trigonal SnSSe in P3m1
functional: r²SCAN+rVV10
volume: 25 Å³ per atom

monoclinic GaAl4BN6 in Cm
functional: GGA-PBE
volume: 10 Å³ per atom

Pt in Fm-3m, at 4.5 GPa
functional: EAM (force field)
volume: 15 Å³ per atom
experimental value: Pt (Fm-3m) at ambient pressure: volume = 15.08 Å³/atom (diffraction)

cubic Ga4SbAs3 in P-43m
functional: PBE+D3(BJ)
volume: 25 Å³ per atom

monoclinic NiCu2Al in P2/m, +1% biaxial strain in the (001) plane
functional: PET-OMat-S (machine-learned potential)
volume: 12 Å³ per atom

trigonal CdHgSeTe in P3m1, -0.5% uniaxial strain along [0001]
functional: GGA-PBEsol
volume: 31 Å³ per atom

SnGe in P63/mmc
functional: GFN1-xTB (tight binding)
remark: doubtful: it relaxed to a cell whose proportions differ from the given one's by over 8%
volume: 21 Å³ per atom

orthorhombic In2AlGaP3As in Pmm2, at 2 GPa
functional: GGA-PBE
volume: 23 Å³ per atom